SCAN predicts that cubic CaGa2 (space group No. 227) has an E_form of -0.51 eV per atom. Experiment gives CaGa2 (P63/mmc) a formation enthalpy of -116 kJ/mol, or -0.402 eV per atom (give or take 0.05, at 298 K, by liquid-gallium solution calorimetry).
GGA-PBEsol predicts that cubic carbon (C) (space group No. 227) ((001)-plane biaxial strain: +1.2%) (remark: without LO-TO splitting) has a highest phonon wavenumber at q = 0 (without LO–TO splitting) of 1290 cm⁻¹. When unstrained C (diamond, Fd-3m) is measured, the highest zone-centre phonon is 1332.3 cm⁻¹ (Raman).
GGA-PBE gives monoclinic ScLuF6 (space group No. 10) a lowest zone-centre optic mode frequency (negative when imaginary) of -79.70 cm⁻¹.
MACE-MPA-0 (machine-learned potential) gives monoclinic Hf5N5O2 (space group No. 12) (-1.5% strain applied along the [010] axis) an average volume per atom of 11.5 Å3/atom.
EAM (force field) gives tetragonal Fe3Co4Pt (space group No. 139) (remark: doubtful: it relaxed to a cell whose proportions differ from the given one's by over 8%) a bulk elastic modulus of 220 GPa.
GGA-PBE gives FeNiO2 (space group P4/mmm) a magnetic moment of 1.50 μ_B/atom.
GGA-PBEsol predicts that tetragonal ordered Sn0.5Si0.5O2 (space group No. 82) has an average volume per atom of 17.9 Å3/atom.
GGA-PBEsol gives ScAl2N3 (space group P63mc) (remark: without LO-TO splitting) a highest phonon wavenumber at q = 0 (without LO–TO splitting) of 809 cm⁻¹.
PET-OMAD-S (machine-learned potential) predicts that Zn4C3 (space group R-3m) has an E_form of 1.16 eV per atom.
MACE-MPA-0 (machine-learned potential) gives monoclinic Sr2MgB2O6 (space group No. 12) ((010)-plane biaxial strain: +0.75%) an E_strain of 0.830 meV per atom and an average in-plane stress (tensile positive) of 1.455 GPa.
GGA-PBEsol predicts that CuPt-ordered Al0.5Ga0.5As has a mass per unit volume of 4.486 g/cm3, a mean NN distance of 2.455 angstrom, a lattice constant a of 4.011 angstrom, a c-axis lattice parameter of 19.65 angstrom and an Al-site bond length averaged over the 4 nearest neighbours of 2.456 angstrom.
GGA-PBEsol gives tetragonal CaSrZr2O6 (space group No. 123) an E_form of -3.30 eV per atom.
Stillinger-Weber (force field) gives rhombohedral ZnHgSTe (space group No. 160) a shear modulus (VRH average) of 23.82 GPa, a modulus of elasticity (Hill average) of 63.66 GPa, an elastic constant C11 of 99.97 GPa, an elastic constant C12 of 49.97 GPa, an elastic constant C13 of 45.31 GPa and an elastic constant C33 of 102.2 GPa.
GW (G0W0 from PBE) gives orthorhombic YScInN3 (space group No. 44) a theoretical smallest valence-to-conduction band gap at the same k-point of 2.408 eV.
MS2 gives monoclinic Cs2AlGaS4 (space group No. 5) (+2.4% biaxial (001) strain at constant perpendicular cell length) a theoretical VBM–CBM gap of 3.67 eV.
GGA-PBE gives tetragonal LaYAu2Bi4 (space group No. 99) an average volume per atom of 27.5 Å3/atom.
LDA gives hexagonal Ta5Si3 (space group P63/mcm) (remark: doubtful: the average over energy may be far from the value at the Fermi level itself, and can even change the other way) an average DOS within approximately ±0.4 eV of the Fermi level of 0.640 states/eV per atom.
r²SCAN predicts that cubic Cs2CuInI6 (space group No. 225) (under 2 GPa) (remark: without LO-TO splitting) has a highest phonon wavenumber at q = 0 (without LO–TO splitting) of 141 cm⁻¹.
GGA-PBEsol predicts that Ba2ZrTiO6 (space group Pmm2) (-0.75% uniaxial strain along [001]) has an average volume per atom of 13.7 Å3/atom.
GGA-PBE gives hexagonal CuAl7 (space group No. 187) an average DOS within approximately ±0.2 eV of the Fermi level of 0.432 states/eV per atom.
SCAN predicts that monoclinic Ge2Si5C (space group No. 6) has an average DOS within approximately ±0.2 eV of the Fermi level of 0.088 states/eV per atom.
GGA-PBE gives tetragonal Ca2Cd2O3S (space group No. 123) an average volume per atom of 16.1 Å3/atom.
rVV10 gives TaWO4 (space group P-6m2) (+1.5% biaxial strain in the (0001) plane) a lattice constant a of 2.973 angstrom, a c-axis lattice parameter of 9.737 angstrom, a mass per unit volume of 9.554 g/cm3, a mean NN distance of 2.096 angstrom, a distance from tungsten to the closest atom in its first coordination shell of 2.100 angstrom and a longest W bond length in the first coordination shell of 2.100 angstrom.
PET-OMat-S (machine-learned potential) gives Mo2S3 (space group P21/m) (+2.4% biaxial strain in the (100) plane, other dimensions held) an E_strain of 11.20 meV per atom and an average in-plane stress (tensile positive) of 4.245 GPa.
HSE gives RbNiCl3 (space group P63/mmc) (-3% biaxial strain in the (0001) plane, other dimensions held) a theoretical VBM–CBM gap of 3.85 eV.
GGA-PBE predicts that orthorhombic TiFe3Co2 (space group No. 65) ((010)-plane biaxial strain: -1%) (remark: doubtful) has a theoretical VBM–CBM gap of 0.00 eV.
PET-MAD-S 1.6 (machine-learned potential) gives Hf3ZrO8 (space group I-42m) (+1% uniaxial strain along [001]) an E_strain of 1.067 meV per atom and a uniaxial stress σ (positive in tension) of 2.953 GPa.
GGA-PBEsol predicts that monoclinic RuNi2Cu2 (space group No. 12) ((100)-plane biaxial strain: -3%) has an average DOS within approximately ±0.2 eV of the Fermi level of 1.131 states/eV per atom, a spin polarization near EF of -20.64 %, a maximum site-projected spin moment of 0.902 Bohr magnetons, an E_strain of 18.38 meV per atom and an average in-plane stress (tensile positive) of -8.900 GPa.
MACE-MPA-0 (machine-learned potential) predicts that Tl2BiAsSnS6 (space group P3) has an E_form of -0.33 eV per atom.
GGA-PBEsol predicts that cubic elpasolite Rb2KVF6 (-1.2% strain applied along the [111] axis) has an average volume per atom of 17.3 Å3/atom. In the lab, unstrained Rb2KVF6 (Fm-3m) shows a volume of 17.36 Å³/atom (diffraction).
PBEsol+D3(BJ) predicts that PbCdS2 (space group R-3m) has an average volume per atom of 21.7 Å3/atom.
PET-OMat-S (machine-learned potential) predicts that monoclinic Co3NiSi8 (space group No. 12) ((100)-plane biaxial strain: +3%) has an E_strain of 18.11 meV per atom and an average in-plane stress (tensile positive) of 7.665 GPa.